formula; space group; case; theory; remark; result; lab value
HfSi4TiZr2; #25; 4 GPa; DFT-LDA; -; computed band gap 0.00 eV; -
Sr2ZrRuO6; P4/mbm; +1% uniaxial strain along [110]; optB88-vdW; -; "density of states within about 0.4 eV of the Fermi level 0.434 states/eV per atom; energy relative to the unstrained cell 0.778 meV/atom; uniaxial stress, positive in tension 1.921 GPa"; -
RuO2; P42/mnm; +1% uniaxial strain along [001]; GFN1-xTB (tight binding); -; "energy relative to the unstrained cell 0.694 meV/atom; uniaxial stress, positive in tension 2.546 GPa"; -
C2SiW; #156; -; PET-OMat-S (machine-learned potential); -; lowest optical phonon at the zone centre (negative if imaginary) 40.65 cm⁻¹; -
Hf3O8Si; #42; at the lattice parameters of Hf3TiO8; DFT (PBE); doubtful; mean electron effective mass 1.39 electron masses; -
BiGeSbTe4; #160; -; SCAN; doubtful: it includes the strain energy of another functional's geometry; formation energy -0.09 eV per atom; -
GaAs; P63/mmc; -; GFN1-xTB (tight binding); -; volume 19.8 Å³ per atom; GaAs (F-43m): volume 22.59 Å³/atom (diffraction)
CO8Si3; #5; -; MACE-MPA-0+D3(BJ) (machine-learned potential); without LO-TO splitting; highest zone-center phonon frequency 1154 cm⁻¹; -
Zr4HfO10; Immm; -; PBE0+D3(BJ)-ATM; -; computed band gap 5.76 eV; -
AlGa3N4; #38; [010] axis strained uniaxially by +1%; r2SCAN meta-GGA; -; computed band gap 2.61 eV; AlGa3N4 (alloy, P63mc): band gap 3.95 eV (film, 106 nm, 300 K, spectroscopic ellipsometry)
BaSrHfTiO6; F-43m; -; DFT (PBE); -; mean electron effective mass 0.66 electron masses; -
wurtzite AlAs; #186; under biaxial strain of -3% in the (0001) plane; MACE-MPA-0+D3(BJ) (machine-learned potential); -; volume 22.0 Å³ per atom; unstrained AlAs (F-43m): volume 22.67 Å³/atom (diffraction)
Cr2MnO4; #216; under biaxial strain of +1% in the (001) plane; r2SCAN meta-GGA; -; net magnetic moment 0.86 μB per atom; unstrained Cr2MnO4 (spinel, Fd-3m): saturation moment per atom 0.171 μB
Cd2HgS4Zn; #156; under biaxial strain of -1.6% in the (0001) plane; HSE06@PBE; -; computed band gap 1.55 eV; -
L12 Pt3Ti; -; -; WC; -; volume 14.9 Å³ per atom; volume 14.80 Å³/atom (diffraction)
Al5Co3; Im-3m; -; WC; -; net magnetic moment 0.02 μB per atom; -
STe5Zn6; #157; -; MACE-MPA-0 (machine-learned potential); -; "elastic constant C44 18.13 GPa; Poisson's ratio (Hill average) 0.304; longitudinal speed of sound in a polycrystal 3.804 km/s; transverse speed of sound in a polycrystal 2.020 km/s; elastic Debye temperature 221.2 K"; -
Fe2O6SrZr; #123; 16 GPa; DFT (PBEsol); -; "lattice constant a 3.616 Å; lattice constant c 7.278 Å; density 6.745 g/cm³; mean distance to the nearest neighbour 1.950 Å; shortest distance from Zr to its first shell of neighbours 2.373 Å; longest distance from Zr to its first shell of neighbours 2.557 Å"; -
HgNa4Sb2; #166; -; WC; -; mean electron effective mass 0.17 electron masses; -
F9Fe2LiPb; #15; -; PBE+U; -; net magnetic moment 0.00 μB per atom; -
Ge7Si; #156; under biaxial strain of +0.5% in the (0001) plane; DFT (PBE); -; computed band gap 0.00 eV; -
Y4Pd4AlBi; P4/m; -1.5% uniaxial strain along [100]; DFT (PBE); -; computed band gap 0.00 eV; -
beta-N4Si3; #176; initial structure: P63/m; HSE06@PBE; -; computed band gap 5.72 eV; N4Si3 (amorphous): band gap 5.0 eV (approximate value)
Al2InN4Sc; #82; [001] axis strained uniaxially by +1.2%; DFT (PBEsol); -; "lattice constant a 4.663 Å; lattice constant c 9.181 Å; density 4.488 g/cm³; mean distance to the nearest neighbour 1.959 Å; shortest distance from N to its first shell of neighbours 1.904 Å; longest distance from N to its first shell of neighbours 2.160 Å"; -
NbPI; P-6m2; -; PBE+D3(BJ); -; density of states within about 0.2 eV of the Fermi level 0.956 states/eV per atom; -
VHf2NbO8; I-4; -; r2SCAN meta-GGA; -; net magnetic moment 0.17 μB per atom; -
Co2NiPd; #187; -; DFT (PBE); -; net magnetic moment 1.15 μB per atom; -
rutile O2Sn; -; [001] axis strained uniaxially by -1%; PBE0@PBE; -; computed band gap 3.51 eV; unstrained O2Sn (P42/mnm): band gap 3.6 eV (bulk)
HgSSeTe2Zn3; #8; -; DFT (PBE); without LO-TO splitting; highest zone-center phonon frequency 249 cm⁻¹; -
Hf2VZr; #44; -; DFT (PBE); -; longest distance from Hf to its first shell of neighbours 3.491 Å; -
Sr3MnAlO6; C2/c; -; PBE+U; -; formation energy -2.93 eV per atom; -
Bi2Sb2Se3Te3; C2/m; -; DFT-LDA; -; formation energy -0.20 eV per atom; -